formula & symmetry & case & experiment & method & remark & result \\
\hline
MnNiPd$_{6}$ & P4/mmm & substitutional Au on the Pd site (next to 2 Mn, 2 Ni and 8 Pd), 1 in 24 & - & PET-OMat-S (machine-learned potential) & - & energy of substitution -0.06 eV \\
delafossite copper(I) aluminate & R-3m & substitutional As on the O site, 1 in 14 & - & hybrid DFT (HSE06) & doubtful: it includes the strain energy of another functional's geometry & energy of substitution 8.67 eV \\
Ti2NbHfO8 & Pmm2 & P_O defect (site 8 of 8), on 1 of 16 sublattice sites & - & r2SCAN+D3(BJ) & - & DOS within ~0.4 eV of E$_{F}$ 0.251 states/eV per atom \\
Ag$_{3}$MgZn$_{3}$(0001) & P6$_{3}$/m & 9.0 Å film & - & optPBE-vdW & - & DOS within ~0.2 eV of E$_{F}$ 0.417 states/eV per atom \\
AlAuTi(11-20) & P-6m2 & 10.9 Å film & - & hybrid DFT (HSE06) & - & work function 4.59 eV \\
Mg7Zn2Al2 & C2/m & (010) surface, 8.2 Å film & - & hybrid DFT (HSE06) & - & computed bandgap 0.00 eV \\
AgGaSn2 & P4/mmm & Ge substituting for Sn, 12.5% Ge & - & DFT (PBEsol) & doubtful & DOS within ~0.4 eV of E$_{F}$ 0.351 states/eV per atom \\
CN$_{4}$Ti$_{5}$ & I4/mmm & - & - & TM & - & DOS within ~0.2 eV of E$_{F}$ 0.383 states/eV per atom \\
CaGe$_{2}$Zn$_{3}$(110) & C2/m & 7.8 Å film & - & DFT (PBEsol) & - & work function 3.31 eV \\
CuN$_{2}$P & I-42d & substitutional Pt on the P site, 10% Pt & - & DFT (r2SCAN) & - & cell length a 4.465 Å; lattice parameter c 7.912 Å; doped-site bond distance d$_{avg}$, averaged over the 4 nearest neighbours 2.020 Å; relative change in mean atomic volume 3.038 % \\
Ca2SbAt & R-3m & neutral He interstitial, 28-atom cell, from the pure elements & - & mBEEF & doubtful: it includes the strain energy of another functional's geometry & E$_{f}$ 0.55 eV \\
Hf$_{2}$N$_{8}$NbZr$_{5}$ & P2/m & substitutional Pb on the Hf site, 1 in 4 & - & hybrid DFT (HSE06) & - & DOS within ~0.4 eV of E$_{F}$ 0.235 states/eV per atom \\
CuRhSe$_{4}$(100) & P2/m & 4.8 Å film & - & hybrid DFT (HSE06) & doubtful: it includes the strain energy of another functional's geometry & γ$_{surf}$ 0.59 J m-2 \\
GdKS$_{2}$(11-20) & R-3m & 6.1 Å film & GdKS2 (R-3m): band gap 3.76 eV (doped, band edge in photoluminescence excitation) & DFT (PBEsol) & - & computed bandgap 1.12 eV \\
PdNb2S6 & C2/m & Cl substituting for S (site 1 of 3), 1 in 18 & - & PET-OMAD-S (machine-learned potential) & doubtful: it includes the strain energy of another functional's geometry & energy of substitution -0.32 eV \\
Co$_{2}$La$_{2}$Mg & Immm & - & - & r2SCAN+rVV10 & - & ΔH$_{f}$ 0.11 eV per atom \\